Formula & Symmetry & Case & experiment & Theory & Remark & Result \\
\hline
PtCo$_7$Ge$_7$Si & Cm, monoclinic & - & - & MACE-MPA-0 (machine-learned potential) & - & lowest optical phonon at the zone centre (negative if imaginary) 59.43 cm⁻¹ \\
GaAl$_2$As$_3$ & Imm2, orthorhombic & at 1.5 GPa & - & LDA & doubtful & mean electron effective mass 0.31 electron masses \\
BaAl$_4$ & I4/mmm, tetragonal & -4.5% biaxial strain in the (100) plane, other dimensions held & - & PBE & - & density of states within about 0.2 eV of the Fermi level 0.271 states/eV per atom; energy relative to the unstrained cell 44.34 meV/atom; mean in-plane stress, positive in tension -7.392 GPa \\
MgZnO$_2$ & P3m1, trigonal & at 2.5 GPa & - & PBE & - & lattice constant a 3.258 Å; lattice constant c 10.46 Å; density 4.201 g/cm³; mean distance to the nearest neighbour 1.982 Å; shortest distance from O to its first shell of neighbours 1.971 Å; longest distance from O to its first shell of neighbours 1.999 Å \\
Sn2BiNbO6 & - & sheet, +3.2% biaxial strain in its plane & - & r2SCAN & - & theoretical band gap 2.86 eV \\
InGa$_2$Al$_3$N$_6$ & P3m1, trigonal & -3% uniaxial strain along [0001] & - & HSE06@PBE & - & theoretical band gap 2.57 eV \\
IrCo$_2$ & P3m1, trigonal & at 3 GPa & - & SevenNet-0 (machine-learned potential) & - & volume 12.2 Å³ per atom \\
PbTi2SiO8 & P3m1 & at 4 GPa & - & PBEsol0 & - & theoretical smallest direct gap 4.424 eV \\
rutile tungsten(IV) oxide & - & - & WO2 (P21/c): volume 11.09 Å³/atom (diffraction) & PBE & - & volume 11.2 Å³ per atom \\
Ag2ClI & R-3m & - & - & r2SCAN & - & hole mass (harmonic mean over directions) 0.505 m_e \\
Na$_2$HgSn & F-43m, cubic & - & - & PET-OMAD-S (machine-learned potential) & without LO-TO splitting & highest zone-center phonon frequency 175 cm⁻¹ \\
MnS (manganous sulfide) & I-4m2, tetragonal & +2% biaxial strain in the (001) plane & unstrained MnS (α, Fm-3m): ordered moment 5 μB (for Mn, low temperature, neutron diffraction) & r²SCAN+rVV10 & - & largest spin moment on one atom 4.264 μB \\
Ba$_2$ZrTiO$_6$ & P4/mmm, tetragonal & -0.75% biaxial strain in the (001) plane & - & rigid-ion Morse (force field) & - & energy relative to the unstrained cell 1.675 meV/atom; mean in-plane stress, positive in tension -2.640 GPa \\
CdZnSSe & Pmm2 & - & - & PET-MAD-S 1.6 (machine-learned potential) & - & volume 23.9 Å³ per atom \\
FeBC & P6$_3$mc, hexagonal & -0.5% biaxial strain in the (11-20) plane & - & PBE & - & volume 7.9 Å³ per atom \\
zinc-blende ZnO & - & - & ZnO (P63mc): Young's modulus 120 GPa (303 K); ZnO (wurtzite, P63mc): shear modulus 45 GPa & LDA & - & shear modulus (Hill average) 42.90 GPa; Young's modulus (Hill average) 118.3 GPa; elastic constant C11 190.1 GPa; elastic constant C12 148.4 GPa; elastic constant C44 69.27 GPa \\
Hf$_3$Zr$_2$O$_{10}$ & R-3m, rhombohedral & +4.5% biaxial strain in the (10-10) plane & - & PBEsol & - & hole mass (harmonic mean over directions) 0.711 m_e; energy relative to the unstrained cell 43.54 meV/atom; mean in-plane stress, positive in tension 14.09 GPa \\
Ge$_3$Si$_3$N$_8$ & C2, monoclinic & +1% uniaxial strain along [100], other dimensions held & - & PBE & - & mean electron effective mass 0.34 electron masses \\
CsCl-type CuPd & - & -1% biaxial strain in the (001) plane & - & PBEsol & doubtful & density of states within about 0.2 eV of the Fermi level 0.711 states/eV per atom \\
Si$_5$CGe$_4$ & Imm2, orthorhombic & +0.5% biaxial strain in the (001) plane & - & GFN1-xTB (tight binding) & - & energy relative to the unstrained cell 0.420 meV/atom; mean in-plane stress, positive in tension 0.661 GPa \\
Au2In3Sn & R-3m & R-3m order with 50% unlike pairs & - & PET-OMAD-S (machine-learned potential) & - & bulk modulus 67 GPa \\
Cu2SnS3 & Cc & -2.4% uniaxial strain along [010] & - & r2SCAN & - & energy relative to the unstrained cell 3.029 meV/atom; uniaxial stress, positive in tension -2.015 GPa \\
CoNi2WO6 & R3 & at 4 GPa & - & PBE & - & lattice constant a 5.017 Å; lattice constant c 14.05 Å; density 7.419 g/cm³; mean distance to the nearest neighbour 1.949 Å; shortest distance from W to its first shell of neighbours 1.896 Å; longest distance from W to its first shell of neighbours 2.009 Å \\
Au$_2$Bi & P6$_3$/mmc, hexagonal & at 1.5 GPa & Au2Bi (Fd-3m) at ambient pressure: volume 20.87 Å³/atom (diffraction) & SevenNet-0 (machine-learned potential) & - & volume 22.1 Å³ per atom \\
Hf2Ti3SiCN3 & Imm2 & at 6 GPa & - & PBEsol & - & lattice constant a 3.106 Å; lattice constant b 4.402 Å; lattice constant c 17.67 Å; density 8.010 g/cm³; mean distance to the nearest neighbour 2.128 Å; shortest distance from C to its first shell of neighbours 2.082 Å \\
Mg$_2$Si (dimagnesium silicide) & Fm-3m, cubic & - & shear modulus 47.6 GPa (Voigt average from measured stiffnesses), Young's modulus 120 GPa (antifluorite), C11 121 GPa, C12 22 GPa, C44 46.4 GPa (sound velocities), Poisson's ratio 0.18 & PBEsol & - & shear modulus (Hill average) 46.24 GPa; Young's modulus (Hill average) 108.9 GPa; elastic constant C11 118.9 GPa; elastic constant C12 24.90 GPa; elastic constant C44 45.75 GPa; Poisson's ratio (Hill average) 0.177 \\
HfZr & P-6m2, hexagonal & - & - & revPBE & - & density of states within about 0.2 eV of the Fermi level 0.897 states/eV per atom; mean Fermi velocity 3.146 10⁵ m/s \\
MgGaAlO4 & Imma & - & - & PBE+D4 & - & mean electron effective mass 0.33 electron masses \\
LaScO$_3$ (lanthanum scandium oxide) & Pnma, orthorhombic & on the lattice of LaLuO3 & - & PBEsol & - & mean distance to the nearest neighbour 2.212 Å; mean distance from the Sc site to its 6 nearest neighbours 2.174 Å \\
TiV$_4$Si$_3$ & I4/mcm, tetragonal & +2.4% biaxial strain in the (001) plane, other dimensions held & - & r2SCAN & - & mean distance to the nearest neighbour 2.489 Å; shortest distance from Si to its first shell of neighbours 2.343 Å; longest distance from Si to its first shell of neighbours 2.754 Å \\
Li$_2$InAl & Fm-3m, cubic & - & - & PBE & - & bulk modulus 38 GPa \\
stannite copper zinc tin selenide & - & at 4 GPa & Cu2ZnSnSe4 (I-42m) at ambient pressure: volume 22.93 Å³/atom (diffraction) & PBEsol & - & volume 21.5 Å³ per atom \\